{"compound": "K₂S (potassium sulfide)", "space_group": "No. 225", "method": "PET-OMat-S (machine-learned potential)", "volume [Å³/atom]": 34.7, "expt.": "volume 33.65 Å³/atom (diffraction)"}
{"compound": "B₃N₂As", "space_group": "No. 119", "system": "-0.8% equibiaxial strain in (001)", "method": "GFN1-xTB (tight binding)", "volume [Å³/atom]": 8.2}
{"compound": "CaSiO₃ (calcium metasilicate)", "space_group": "No. 167", "method": "PBE+D3(BJ)", "volume [Å³/atom]": 13.7, "expt.": "CaSiO3 (P-1): volume 12.18 Å³/atom (diffraction)"}
{"compound": "SrGaSiH", "space_group": "P3m1", "method": "GGA-PBEsol", "volume [Å³/atom]": 18.0, "expt.": "volume 19.00 Å³/atom (diffraction)"}
{"compound": "CaCu₂Si₂", "space_group": "No. 139", "method": "GGA-PBEsol", "volume [Å³/atom]": 15.7, "expt.": "volume 16.32 Å³/atom (diffraction)"}
{"compound": "YScAlN3", "space_group": "P3m1", "system": "-1% biaxial strain in the (0001) plane", "method": "GGA-PBEsol", "volume [Å³/atom]": 11.1}
{"compound": "CaAl2Ga2", "space_group": "P-3m1", "method": "PET-OMAD-S (machine-learned potential)", "volume [Å³/atom]": 21.8, "expt.": "CaAl2Ga2 (I4/mmm): volume 20.16 Å³/atom (diffraction)"}
{"compound": "face-centered cubic strontium", "method": "GGA-PBE", "volume [Å³/atom]": 54.8, "expt.": "volume 56.32 Å³/atom (diffraction)"}
{"compound": "cubic calcium fluoride", "system": "at a pressure of 8 GPa", "method": "PET-OMat-S (machine-learned potential)", "volume [Å³/atom]": 12.9, "expt.": "CaF2 (Fm-3m) at ambient pressure: volume 13.58 Å³/atom (diffraction)"}
{"compound": "LuAuGe", "space_group": "No. 186", "system": "at a pressure of 8 GPa", "method": "RPBE", "volume [Å³/atom]": 19.6, "expt.": "LuAuGe (P63mc) at ambient pressure: volume 19.68 Å³/atom (diffraction)"}
{"compound": "CaZn₂Sb₂", "space_group": "No. 164", "system": "at a pressure of 1 GPa", "method": "GGA-PBEsol", "volume [Å³/atom]": 24.3, "expt.": "CaZn2Sb2 (P-3m1) at ambient pressure: volume 25.50 Å³/atom (diffraction)"}
{"compound": "ScAl2N3", "space_group": "P3m1", "system": "+3% uniaxial strain along [0001]", "method": "GGA-PBE", "volume [Å³/atom]": 12.2}
{"compound": "Pt2CuAl", "space_group": "P3m1", "method": "EAM (force field)", "volume [Å³/atom]": 14.3}
{"compound": "C15 ZrZn2", "space_group": "Fd-3m", "system": "-1% uniaxial strain along [001]", "method": "PET-MAD-S 1.6 (machine-learned potential)", "volume [Å³/atom]": 16.3, "expt.": "unstrained ZrZn2 (Fd-3m): volume 16.86 Å³/atom (diffraction)"}
{"compound": "CsCl-type cobalt aluminide", "method": "rev-vdW-DF2", "volume [Å³/atom]": 11.4}
{"compound": "IrS₂ (iridium disulfide)", "space_group": "No. 136", "method": "GGA-PBEsol", "volume [Å³/atom]": 17.3, "expt.": "IrS2 (Pnma): volume 16.54 Å³/atom (diffraction)"}
{"compound": "AlGaSb₂", "space_group": "No. 115", "method": "GGA-PBE", "volume [Å³/atom]": 30.0}
{"compound": "hcp osmium", "method": "r²SCAN", "volume [Å³/atom]": 14.0, "expt.": "volume 13.98 Å³/atom (diffraction)"}
{"compound": "rock-salt YSe", "space_group": "Fm-3m", "method": "SCAN", "volume [Å³/atom]": 23.8, "expt.": "volume 23.76 Å³/atom (diffraction)"}
{"compound": "TiAu2Al", "space_group": "Fm-3m", "method": "PET-OMAD-S (machine-learned potential)", "volume [Å³/atom]": 16.2}
{"compound": "ZnTeO₄", "space_group": "No. 13", "method": "r²SCAN", "volume [Å³/atom]": 11.2}
{"compound": "half-Heusler LiInSi", "method": "PET-OMAD-S (machine-learned potential)", "volume [Å³/atom]": 19.9}
{"compound": "L12 MgAg₃", "system": "-1.6% equibiaxial strain in (001)", "method": "WC", "volume [Å³/atom]": 17.1, "expt.": "unstrained MgAg3 (Pm-3m): volume 17.34 Å³/atom (diffraction)"}
{"compound": "ilmenite-type magnesium metasilicate", "system": "at a pressure of 6 GPa", "method": "PET-OMAD-S (machine-learned potential)", "volume [Å³/atom]": 8.6, "expt.": "MgSiO3 (R-3) at ambient pressure: volume 8.75 Å³/atom (diffraction)"}
{"compound": "graphite (carbon)", "space_group": "No. 194", "system": "+0.5% equibiaxial strain in (0001)", "method": "r2SCAN+rVV10", "volume [Å³/atom]": 8.8, "expt.": "unstrained C (P63/mmc): volume 8.82 Å³/atom (diffraction)"}
{"compound": "Nowotny–Juza lithium zinc nitride", "method": "LDA", "volume [Å³/atom]": 9.2, "expt.": "volume 9.67 Å³/atom (diffraction)"}
{"compound": "CaZn₂P₂", "space_group": "No. 164", "method": "r²SCAN", "volume [Å³/atom]": 19.0, "expt.": "volume 19.31 Å³/atom (diffraction)"}
{"compound": "HfTiWC₂", "space_group": "No. 160", "method": "GGA-PBEsol", "volume [Å³/atom]": 12.3}
{"compound": "Heusler MgNi₂In", "method": "GGA-PBEsol", "volume [Å³/atom]": 14.2}
{"compound": "TiNbAlC", "space_group": "No. 187", "method": "GGA-PBE", "volume [Å³/atom]": 14.2}
{"compound": "A15 Ta₃Sn", "method": "GGA-PBEsol", "volume [Å³/atom]": 18.2, "expt.": "volume 18.36 Å³/atom (diffraction)"}
{"compound": "AgSn₃", "space_group": "No. 164", "method": "PBE+D3(BJ)", "volume [Å³/atom]": 24.2}